DFT results

IrLaRbO4 [I4mm], +2% (100) biaxial strain / MACE-MPA-0 (machine-learned potential) / cell volume per atom: 15 Å^3/atom
NiPdGe2 [Pmn21], +2.25% (001) biaxial strain / SevenNet-l3i5 (machine-learned potential) / cell volume per atom: 15 Å^3/atom
arsenic(III) iodide (AsI3) [R-3], uniaxial strain ∥ [1-100]: +1% / rev-vdW-DF2 / cell volume per atom: 37 Å^3/atom [measured: unstrained AsI3 (R-3): volume 40.19 Å³/atom (diffraction)]
MgLa2TiO6 [P21/c], +1.6% uniaxial strain along [100] / PBEsol / cell volume per atom: 12 Å^3/atom [measured: unstrained MgLa2TiO6 (P21/c): volume 12.10 Å³/atom (diffraction)]
cubic SrTiO3 [Pm-3m], started as Pmmm / PBE / cell volume per atom: 12 Å^3/atom [measured: volume 11.85 Å³/atom (diffraction)]
lithium selenogallate (LiGaSe2) [R3m] / PBEsol / cell volume per atom: 23 Å^3/atom [measured: LiGaSe2 (Pna21): volume 22.98 Å³/atom (diffraction)]
SnZrS2Se2 [Pm] / PBE+D3(BJ) / cell volume per atom: 24 Å^3/atom
NbSi7C8 [P3m1] / GFN1-xTB (tight binding) / cell volume per atom: 12 Å^3/atom
Mn2Fe2Co10NiPd [I4/mmm], +2% biaxial strain in the (001) plane / PBEsol / cell volume per atom: 11 Å^3/atom
magnesium cyanamide (MgCN2) [R-3m] / PBE / cell volume per atom: 11 Å^3/atom
Zr2HfN3 [C2/m], uniaxial strain ∥ [001]: -1% / r²SCAN / cell volume per atom: 12 Å^3/atom
OsMgSrO4 [I4mm] / MACE-MPA-0 (machine-learned potential) / cell volume per atom: 13 Å^3/atom